Simulation summary

## Cd2 Li1 Sc1 Te4 (I-42m, #121)
mTASK results
remark: doubtful
hole effective mass (harmonic mean over directions): 0.765 m0

## Ba1 Cu2 O2 (I41/amd, #141)
vdW-DF-C09 results
atomic volume: 16.1 Å³/atom
observed: volume = 16.48 Å³/atom (diffraction)